Computed values

tetragonal strontium zirconate; DFT (PBE); average volume per atom 14.1 Å^3/atom [expt.: SrZrO3 (Pnma): volume = 13.79 Å³/atom (diffraction)]
dhcp cobalt; EAM (force field); average volume per atom 11.2 Å^3/atom [expt.: Co (Fm-3m): volume = 11.13 Å³/atom (diffraction)]
rhombohedral Y₂Sc₃N₅ (R3̄m), (0001) biaxial strain, ε = -3%; PET-OMat-S (machine-learned potential); average volume per atom 12.2 Å^3/atom
Heusler Co2MnGa (Fm-3m); DFT (PBE); average volume per atom 11.6 Å^3/atom
hexagonal NbP (niobium phosphide) (P6̄m2); DFT (PBEsol); average volume per atom 15.6 Å^3/atom
B2 CoGa (Pm3̄m); SevenNet-0 (machine-learned potential); average volume per atom 12.0 Å^3/atom [expt.: volume = 11.98 Å³/atom (diffraction)]
R8 tin; DFT (PBEsol); average volume per atom 30.2 Å^3/atom [expt.: Sn (I41/amd): volume = 27.05 Å³/atom (diffraction)]
orthorhombic CdZnSn₄O₁₀ (Amm2), (010) biaxial strain, ε = -1%; MACE-MPA-0 (machine-learned potential); average volume per atom 14.0 Å^3/atom